We ran DFT-HSE06 on ZrPtGa2 in No. 63 and found that its B0 is 156 GPa.

We ran MS-PBEl on CoIr3Sb4S4 in No. 146 and found that its hole effective mass (harmonic mean over directions) is 0.456 m0.

When CaZn3O4 in No. 166 is calculated with MACE-MPA-0+D3(BJ) (machine-learned potential) (remark: without LO-TO splitting), the highest phonon wavenumber at q = 0 (without LO–TO splitting) is 536 cm-1.

When Sr2Cu in Pnnm is calculated with HISS, the mean atomic volume is 42 Å^3/atom.

When L10 FePt (at 6 GPa) is calculated with r2SCAN+SOC, the DOS within ~0.2 eV of EF is 0.595 states/eV per atom, the maximum local spin moment is 3.212 Bohr magnetons and the magnitude of the largest atomic orbital magnetic moment is 0.057 Bohr magnetons. Measurements on FePt (P4/mmm) find an ordered moment of 2.8 μB (for Fe, by neutron diffraction, on a bulk sample).

We ran DFT-HSE06 on L12 TaIr3 (at 6 GPa) and found that its minimum optical phonon frequency ω_min at the Γ point (imaginary modes negative) is 135.0 cm-1.

We ran DFT-PBEsol on B2Al4P5As in P3m1 (remark: without LO-TO splitting) and found that its highest phonon wavenumber at q = 0 (without LO–TO splitting) is 706 cm-1.

When AlGaAsSb in No. 9 is calculated with DFT-HSE06, the mean atomic volume is 26 Å^3/atom.

We ran DFT (LDA) on chalcopyrite ZnGeSb2 (-1.5% biaxial strain in the (001) plane) (remark: without LO-TO splitting) and found that its highest phonon wavenumber at q = 0 (without LO–TO splitting) is 233 cm-1.

We ran DFT-PBEsol on AuPd2Sn in No. 119 and found that its E_f is -0.4 eV atom⁻¹.

We ran AM05 on ZrRuZn2 in No. 123 and found that its calculated electronic band gap is 0.0 eV.

When Au3Ag2In in P-6m2 is calculated with DFT (LDA) (remark: doubtful: it includes the strain energy of another functional's geometry), the E_f is 0.0 eV atom⁻¹.

We ran DFT-r2SCAN on ScGaAl2N4 in Cmmm (-0.75% uniaxial strain along [100]) and found that its mean atomic volume is 9 Å^3/atom.

We ran PET-OMAD-S (machine-learned potential) on LaGaSe2 in No. 4 (at 2 GPa) and found that its mean atomic volume is 23 Å^3/atom.

When Zr3TiSe2Te6 in No. 10 (+1% biaxial strain in the (001) plane) is calculated with optB88-vdW, the DOS within ~0.4 eV of EF is 0.359 states/eV per atom.

When Mo3Al in No. 71 is calculated with r2SCAN+SOC, the E_f is -0.1 eV atom⁻¹.

We ran DFT-PBEsol on Cd2Cu4S3Se3 in No. 156 and found that its E_f is -0.2 eV atom⁻¹.

When Sr2AlNbO6 in No. 87 is calculated with DFT-PBEsol, the E_f is -3.1 eV atom⁻¹.

When Ta2WO8 in Cm is calculated with DFT-HSE06, the calculated electronic band gap is 3.0 eV.

When CeZrPd2Sb2 in No. 12 (-1.5% uniaxial strain along [11-20]) is calculated with DFT-PBEsol, the distance from Pd to its farthest first-shell neighbor is 2.951 Å and the mean transverse normal strain is 0.589 %.

When Ta2V2CN in No. 156 is calculated with WC, the mean atomic volume is 12 Å^3/atom.

When TiCoAgCu in No. 99 (at 2 GPa) is calculated with DFT-PBEsol, the DOS within ~0.2 eV of EF is 0.905 states/eV per atom, the Fermi-surface average of vF is 2.168 10⁵ m/s, the unscreened plasma energy averaged over polarisation directions is 3.703 eV, the in-plane Drude plasma frequency is 4.086 eV, the free-carrier plasma energy in the c direction is 2.780 eV and the product of resistivity and electron mean free path, averaged over directions is 11.50 10⁻¹⁶ Ω m².

We ran DFT-r2SCAN on Na2KPdCl5F in No. 8 and found that its mean atomic volume is 24 Å^3/atom.

We ran MEAM (force field) on L10 VPt (remark: without LO-TO splitting) and found that its highest phonon wavenumber at q = 0 (without LO–TO splitting) is 409 cm-1.

When Ta2W2Co in I4/mmm is calculated with PBEsol+SOC (remark: not the ground state), the magnetic moment is 0.3 μB per atom.

When Ge2TeS2Se in No. 8 is calculated with optB88-vdW (remark: doubtful: it includes the strain energy of another functional's geometry), the E_f is -0.2 eV atom⁻¹.

We ran DFT-r2SCAN on VWN in P31m and found that its room-temperature resistivity is 61 μΩ·cm.

We ran HISS+SOC on SrAg in No. 166 and found that its DOS within ~0.2 eV of EF is 0.482 states/eV per atom and its Fermi-surface average of vF is 6.812 10⁵ m/s.

When HfSSe in P3m1 (-4.5% biaxial strain in the (0001) plane) is calculated with r2SCAN+D3(BJ), the calculated electronic band gap is 0.3 eV.

When ZrSHCl in No. 160 is calculated with HSE06+D3(BJ), the calculated electronic band gap is 3.0 eV.

When PdSnS2 in No. 166 is calculated with PBEsol+DMFT, the long-time d-shell moment in the paramagnet (maximum over sites) is 0.131 Bohr magnetons, the largest instantaneous d-shell moment m_inst is 0.879 Bohr magnetons and the QP mass enhancement is 1.158.

When half-Heusler LiZnAs (at 6 GPa) is calculated with DFT-PBEsol (remark: doubtful), the average high-frequency dielectric constant is 11.42 and the zero-frequency electronic refractive index (directional average) is 3.380.